Calculated properties

[HSE06 hybrid DFT] CaBGeH [P3m1, No. 156]: calculated VBM–CBM gap = 1.21 eV
[vdW-DF-C09] InTe [Fm-3m, No. 225], -1% biaxial strain in the (111) plane: calculated VBM–CBM gap = 0.00 eV [lab value: unstrained InTe (I4/mcm): band gap 0.22 eV (polycrystal, optical absorption)]
[DFT-LDA] In2PN [P-4m2]: calculated VBM–CBM gap = 0.00 eV
[HSE06 hybrid DFT] tetragonal PbTiO3 [P4mm, No. 99], at 10 GPa: calculated VBM–CBM gap = 2.68 eV